[vdW-DF-cx] rock salt RbH in Fm-3m, (001) plane strained biaxially by +1.5%, remaining dimensions unchanged: hole effective mass (harmonic mean over directions) = 0.943 m_e, E_strained − E_unstrained = 1.133 meV per atom, ⟨σ_∥⟩ (tension positive) = 0.414 GPa
[r2SCAN] Hf1 Si4 Ta1 Zr2 in Pmmm, P = 4.5 GPa: electronic DOS in a window of about ±0.2 eV centered on the Fermi energy = 0.442 states/eV per atom
[PBE] La2 Ni1 O6 Sn1 in P2_1/c: min. O–1NN distance = 2.091 angstrom, maximum first-shell bond length around oxygen = 2.121 angstrom
[PBEsol] alpha-AlPO4: mean atomic volume = 13.2 A^3/atom [measured: volume = 12.89 Å³/atom (diffraction)]
[PBEsol] CuZr in R-3m: electronic DOS in a window of about ±0.2 eV centered on the Fermi energy = 1.062 states/eV per atom, average v_F = 3.987 10⁵ m/s, ΔE relative to Cm = 328.0 meV per atom
[PBEsol] Al1 In2 N2 Sb1 in Pm: mean atomic volume = 18.9 A^3/atom
[r2SCAN] Cd1 O6 Sn2 Zn1 in R3: hole effective mass (harmonic mean over directions) = 2.748 m_e
[rVV10] As1 Bi1 I2 Pb1 in P-6m2: E_form = -0.26 eV/atom
[SCAN] Co1 O2 Zn1 in P3m1, P3m1-type order, 17% pairs of dissimilar atoms: maximum spin magnetic moment on a single atom = 2.634 μB
[MACE-MPA-0 (machine-learned potential)] Cd1 Hg2 Te3 in P3m1, in the Hg2ZnTe3 lattice: K_0 = 47 GPa
[PBE+D3(BJ)] S2 Se4 Sn3 in C2/m, (100) in-plane biaxial strain of +0.5%: mean atomic volume = 24.6 A^3/atom
[PBE+D3(BJ)] Mo1 Nb1 S1 Se3 in P3m1: mean atomic volume = 19.8 A^3/atom
[PW91] C1 Hf1 N1 W1 in P3m1, +1.5% uniaxial strain parallel to [0001]: electronic DOS in a window of about ±0.2 eV centered on the Fermi energy = 0.381 states/eV per atom, average v_F = 3.579 10⁵ m/s
[RPBE] C1 W1 Zr1 in P3m1, (11-20) in-plane biaxial strain of -0.75%: electronic DOS in a window of about ±0.2 eV centered on the Fermi energy = 0.541 states/eV per atom, average v_F = 2.127 10⁵ m/s
[HSE06+D3(BJ)] Mg1 O6 Si2 Zn1 in C2/c, shear strain of +0.75% between the [100] and [010] directions (remark: doubtful: the cell may not be fully relaxed): theoretical band gap = 5.97 eV
[r2SCAN] B3 Ca3 Li1 Mg1 N6 in R-3m, (0001) in-plane biaxial strain of +1.2%: lowest optical phonon frequency at Γ (imaginary shown as negative) = 117.9 cm^-1, average electronic part of the relative permittivity = 4.139, orientationally averaged refractive index in the long-wavelength limit = 2.034, birefringence (n_e − n_o) = -0.034
[LDA] Co6 Nb1 Ta1 in P4/mmm, (100) in-plane biaxial strain of -2.4%: electronic DOS in a window of about ±0.2 eV centered on the Fermi energy = 1.000 states/eV per atom, E_strained − E_unstrained = 18.75 meV per atom, ⟨σ_∥⟩ (tension positive) = -11.62 GPa
[r2SCAN] Hg2SSe in P3m1: mean atomic volume = 28.1 A^3/atom
[MACE-MPA-0 (machine-learned potential)] Al2 Ga1 O6 Sc1 in R3, +1% uniaxial strain parallel to [0001]: mean atomic volume = 9.8 A^3/atom
[PBE] NiCuAl6 in P-6m2: mean atomic volume = 15.3 A^3/atom
[PET-OMat-S+D3(BJ) (machine-learned potential)] AlB2P2Sb in P3m1: mean atomic volume = 16.5 A^3/atom
[PET-OMat-S (machine-learned potential)] Cl1 Fe1 Ni1 Sb1 in P3m1: C11 = 32.42 GPa, C12 = 21.70 GPa, C13 = 19.19 GPa, C33 = 32.99 GPa, C44 = -50.40 GPa
[rev-vdW-DF2] B3 Ga3 N4 P2 in P3m1: unit cell dimension a = 2.825 angstrom, c-axis lattice parameter = 20.79 angstrom, volumetric mass density = 4.156 g/cm3, average nearest-neighbor distance ⟨d_NN⟩ = 1.885 angstrom, min. N–1NN distance = 1.631 angstrom, maximum first-shell bond length around nitrogen = 1.868 angstrom
[PET-OMat-S (machine-learned potential)] Si in P6_3/mmc: mean atomic volume = 14.5 A^3/atom [measured: Si (Fd-3m): volume = 20.02 Å³/atom (diffraction)]